Calculated properties

Compound, Symmetry, Case, experiment, Theory, Remark, Result
Cu2YLaSb4, P4mm, "Zr dopant on a La site (Zr_La), 1 in every 4 substituted", -, PBEsol, -, lattice parameter a 4.275 Å; unit-cell edge length c 9.816 Å; mean distance between the dopant and its 12 nearest neighbours 3.202 Å; relative change in volume per atom -2.304 %
ordered Ga0.375Al0.625As, P3m1, "Ge dopant on a Ga site (Ge_Ga) (site 2 of 3), 1 in every 9 substituted", -, MS2, doubtful, calculated largest spacing between adjacent energy levels near the Fermi level 0.718 eV
beta-Si3N4, P6_3/m, "(0001) face, slab thickness = 4.4 Å", Si3N4 (phase not stated): mean surface energy 1.8 J/m² (clean powder surface), r2SCAN, -, γ_surf 3.20 J m-2
TiMoSeTe3, P3m1, "P substituting for Se, 1 in 4", -, rev-vdW-DF2, -, substitutional energy 0.97 eV
dhcp Al, P6_3/mmc, "neutral vacancy (V_Al) (site 1 of 2), cell size N_atoms = 36", -, AM05, -, average DOS within approximately ±0.4 eV of the Fermi level 0.421 states/eV per atom
Ta2O5, Cmmm, "(010) face, slab thickness = 6.5 Å", Ta2O5 (phase not stated): electron affinity 3.3 eV, WC, -, conduction band minimum below the vacuum level 3.72 eV
As2S3, C2/m, "Sn substituting for As (6-fold site), 1 in 12", -, PBE+D3(BJ), "doubtful: the moment doesn't fit the electron count, so bands are partly filled on this k-mesh", cell spin magnetic moment 0.667 μB; largest local magnetic moment (spin contribution) 0.102 μB
Ru2Si, Pnma, "(100) surface, 7.9 Å film", -, r2SCAN, -, workfunction 4.46 eV
Mo, Im-3m, -, "a = 3.146 Å (X-ray powder camera), density 10.2 g/cm³ (bcc, 298 K)", PBEsol, -, lattice parameter a 3.129 Å; density ρ 10.40 g/cm3; mean nearest-neighbour (NN) spacing 2.710 Å; shortest interatomic distance 2.710 Å
Ge7C, P3m1, "neutral vacancy on the Ge sublattice (V_Ge) (site 7 of 7), supercell of 32 atoms, under germanium-rich conditions", -, PBEsol, -, formation enthalpy 2.22 eV
Mg2CdZnO4, P3m1, -, -, SCAN, doubtful: it includes the strain energy of another functional's geometry, heat of formation -2.15 eV/atom
NbTaO5, Pm, "Mo dopant on a Nb site (Mo_Nb), 1 in every 4 substituted", -, PBE, "doubtful: the moment doesn't fit the electron count, so bands are partly filled on this k-mesh", calculated largest spacing between adjacent energy levels near the Fermi level 1.283 eV; calculated energy gap between occupied and unoccupied states 0.000 eV